Calculated properties

According to MS-B86bl, the (100) surface of Cd3Zn2Se2Te3 (Imm2) (8.7 Å film) has a computed lowest direct bandgap of 1.530 eV.
At the HSE06 level, Rb<sub>2</sub>CaSn<sub>2</sub>Se<sub>4</sub> (C2/m) shows a computed lowest direct bandgap of 1.284 eV.
At the HSE06 level, the (110) surface plane of strontium carbonate (SrCO<sub>3</sub>) (Ama2) (10.7 Å slab) shows a computed lowest direct bandgap of 5.732 eV.
According to r2SCAN, the (100) surface of FrGaSSe (P-1) (5.5 Å film) has a computed lowest direct bandgap of 3.030 eV.
According to r2SCAN+D3(BJ), an isolated sheet of PtNiS<sub>4</sub> (P2/m) (1L) has a computed lowest direct bandgap of 0.890 eV.
According to HSE06, the (11-20) surface plane of lanthanum lutetium oxide (LaLuO<sub>3</sub>) (P6<sub>3</sub>/mmc) (7.6 Å slab) has a computed lowest direct bandgap of 4.019 eV. As measured, LaLuO3 (Pnma) has an optical gap of 5.6 eV (at an unstated temperature, on a single crystal).
According to HISS, the (100) surface of Si7C (I-42m) (5.2 Å film) has a computed lowest direct bandgap of 0.664 eV.
According to HSE06, the (100) surface plane of Mg<sub>2</sub>CdZn<sub>2</sub>Se<sub>5</sub> (I-4m2) (6.2 Å slab) has a computed lowest direct bandgap of 2.708 eV.